First-principles data

Crystal; Symmetry; Case; Functional; Remark; Result; observed
AuIn₂; No. 225; -; r2SCAN; -; lattice constant a 6.569 Å; a = 6.51 Å (CaF2 type)
Y₄AsSe₃; No. 139; -; r2SCAN; -; "lattice constant a 5.768 Å; c lattice constant 11.59 Å"; -
NaScAs2O7; C2; -; HSE06; -; "lattice constant a 6.963 Å; b 8.767 Å; c lattice constant 4.834 Å"; a = 6.959, b = 8.712, c = 4.817 Å (single crystal, 293 K, single-crystal X-ray diffraction, on the paper's own axes)
Ni₆Sb; No. 123; -; r2SCAN; -; "lattice constant a 3.496 Å; c lattice constant 7.221 Å"; -
Sc₃Pd₂Ga₄; No. 174; -; r2SCAN; doubtful; "lattice constant a 7.164 Å; c lattice constant 3.510 Å"; -
GeSi2; Pm; B substituting for Si (site 4 of 8), 1 in 16; r2SCAN; -; "lattice constant a 6.653 Å; b 3.847 Å; c lattice constant 9.469 Å; average distance from the dopant site to its 4 nearest neighbors 2.119 Å; ΔV/V (per-atom volumes) -3.465 %"; -
beta-K2SO4-type Ba₂SiO₄; -; antimony-for-silicon substitution, site fraction 1/4; r2SCAN; -; "lattice constant a 7.511 Å; b 5.988 Å; c lattice constant 10.41 Å; average distance from the dopant site to its 4 nearest neighbors 1.960 Å; ΔV/V (per-atom volumes) 4.534 %"; -
GeSi3; Pmmn; -; r2SCAN; -; "lattice constant a 3.888 Å; b 7.775 Å; c lattice constant 5.485 Å"; -
ScCuSe₂; No. 156; -; HSE06; -; "lattice constant a 3.919 Å; c lattice constant 6.387 Å; density ρ 5.208 g cm⁻³; mean nearest-neighbor separation 2.482 Å; minimum interatomic distance 2.401 Å"; ScCuSe2 (trigonal, P-3): density = 5.39 g/cm³ (X-ray)
Sr2Au3Ga; Pmm2; -; r2SCAN; -; "lattice constant a 4.038 Å; b 4.643 Å; c lattice constant 8.066 Å; density ρ 9.178 g cm⁻³; mean nearest-neighbor separation 2.846 Å; mean interatomic distance between gallium and its 3 nearest neighbouring atoms 2.574 Å"; -
TiMo₃Se₄Te₄; No. 156; -; r2SCAN+rVV10; -; "lattice constant a 3.468 Å; c lattice constant 27.01 Å"; -
Zr₂TaSe₅Te; No. 1; -; r2SCAN+D3(BJ); -; "lattice constant a 3.699 Å; b 6.371 Å; c lattice constant 9.816 Å"; -